With HSE06+D3, we obtain for C6H5BrN2 (P-1, triclinic) (4 GPa) a lattice parameter a of 5.684 Å, a b-axis length of 7.337 Å, a c of 7.811 Å, a density ρ of 2.193 g/cm³ and a mean nearest-neighbour (NN) spacing of 1.180 Å.

With r²SCAN, we obtain for MoPd4Ag (Pmmm) (+1.2% biaxial strain in the (010) plane) a lattice parameter a of 2.798 Å, a b-axis length of 3.941 Å, a c of 8.399 Å, a density ρ of 11.29 g/cm³, a mean nearest-neighbour (NN) spacing of 2.709 Å and a shortest Mo–neighbor distance in the first coordination shell of 2.699 Å.

Calculations on Mo2V2STe7 (P3m1) with rev-vdW-DF2 yield a lattice parameter a of 3.507 Å, a c of 27.24 Å, a density ρ of 6.978 g/cm³, a mean nearest-neighbour (NN) spacing of 2.661 Å, a shortest Mo–neighbor distance in the first coordination shell of 2.724 Å and a longest Mo bond length in the first coordination shell of 2.728 Å.

Calculations on Nb7 Ni1 (R-3m, rhombohedral) ([11-20] axis strained uniaxially by -0.5%) with r²SCAN yield a lattice parameter a of 9.244 Å, a c of 11.12 Å, a density ρ of 8.611 g/cm³, a mean nearest-neighbour (NN) spacing of 2.752 Å, a shortest Nb–neighbor distance in the first coordination shell of 2.689 Å and a longest Nb bond length in the first coordination shell of 3.276 Å.

With r²SCAN, we obtain for O5 Ta2 (Pbam, orthorhombic) ([100] axis strained uniaxially by +2%) a lattice parameter a of 5.755 Å, a b-axis length of 11.88 Å, a c of 3.583 Å, a density ρ of 5.991 g/cm³, a mean nearest-neighbour (NN) spacing of 1.863 Å and a shortest O–neighbor distance in the first coordination shell of 1.818 Å. Experiment gives unstrained O5 Ta2 (rhombic) a density of 8.2 g/cm³.

Calculations on Al1 B2 N8 Sc5 (P3m1, trigonal) (3 GPa) with r²SCAN yield a lattice parameter a of 3.286 Å, a density ρ of 3.394 g/cm³, a mean nearest-neighbour (NN) spacing of 1.853 Å and a mean distance d_avg of the 4 nearest atoms from the Sc site of 2.050 Å.

With GGA-PBEsol, we obtain for Al4 Ca1 Mg4 N8 Sr1 (P1, triclinic) a lattice parameter a of 5.989 Å, a b-axis length of 6.002 Å, a c of 6.574 Å, a density ρ of 3.379 g/cm³ and a mean nearest-neighbour (NN) spacing of 2.000 Å.

With GGA-PBEsol, we obtain for Ni2 P2 U1 (I4/mmm, tetragonal) ([110] axis strained uniaxially by +2.25%) a lattice parameter a of 3.752 Å, a c of 9.703 Å, a density ρ of 10.15 g/cm³, a mean nearest-neighbour (NN) spacing of 2.379 Å, a shortest P–neighbor distance in the first coordination shell of 2.255 Å and a longest P bond length in the first coordination shell of 2.347 Å.

With GGA-PBEsol, we obtain for K2In2IBr5 (P1) a lattice parameter a of 7.876 Å, a b-axis length of 7.934 Å, a c of 7.988 Å, a density ρ of 3.807 g/cm³ and a mean nearest-neighbour (NN) spacing of 2.874 Å.

Calculations on Ag1 Al1 Ge1 S4 (I-4, tetragonal) ([001] axis strained uniaxially by +1%) with GGA-PBEsol yield a lattice parameter a of 5.568 Å, a c of 9.910 Å, a density ρ of 3.629 g/cm³, a mean nearest-neighbour (NN) spacing of 2.282 Å, a shortest S–neighbor distance in the first coordination shell of 2.242 Å and a longest S bond length in the first coordination shell of 2.492 Å.

Calculations on ordered YAs0.5Sb0.5 (P3m1, trigonal) (3 GPa) with r²SCAN yield a lattice parameter a of 4.158 Å, a c of 14.20 Å, a density ρ of 5.849 g/cm³, a mean nearest-neighbour (NN) spacing of 2.957 Å, a shortest As–neighbor distance in the first coordination shell of 2.882 Å and a longest As bond length in the first coordination shell of 2.970 Å.

Calculations on O3 S1 (P2_1/c, monoclinic) ([001] axis strained uniaxially by -1%) with r²SCAN+D3(BJ) yield a lattice parameter a of 6.044 Å, a b-axis length of 4.035 Å, a c of 8.732 Å, a density ρ of 2.651 g/cm³, a mean nearest-neighbour (NN) spacing of 1.458 Å and a shortest S–neighbor distance in the first coordination shell of 1.401 Å. When O3 S1 (P21/c) is measured, a = 6.2, b = 4.06, c = 9.31 Å (X-ray diffraction, on the paper's own axes). When unstrained O3 S1 (asbestos-like form, P21/c) is measured, the density is 2.42 g/cm³.

Calculations on B4 Cr1 Fe1 Nb4 (P4/m, tetragonal) with GGA-PBEsol yield a lattice parameter a of 5.864 Å, a c of 3.239 Å, a density ρ of 7.792 g/cm³ and a mean nearest-neighbour (NN) spacing of 2.155 Å.

With r²SCAN, we obtain for B2 Co2 La1 (I4/mmm, tetragonal) a lattice parameter a of 3.583 Å, a c of 10.26 Å, a density ρ of 7.022 g/cm³, a mean nearest-neighbour (NN) spacing of 2.194 Å, a shortest B–neighbor distance in the first coordination shell of 1.976 Å and a longest B bond length in the first coordination shell of 1.976 Å. Experiment gives it a = 3.619 Å (298 K).

Calculations on ordered BiSe1.75S0.25 (Cm, monoclinic) ([010] axis strained uniaxially by -1.6%) with r²SCAN+D3(BJ) yield a lattice parameter a of 16.76 Å, a b-axis length of 4.076 Å, a c of 12.06 Å, a density ρ of 7.233 g/cm³, a mean nearest-neighbour (NN) spacing of 2.587 Å and a shortest Se–neighbor distance in the first coordination shell of 2.351 Å.

Calculations on Ce2AgAuGe2 (P3m1) with GGA-PBEsol yield a lattice parameter a of 4.462 Å, a c of 7.519 Å, a density ρ of 9.355 g/cm³ and a mean nearest-neighbour (NN) spacing of 2.758 Å.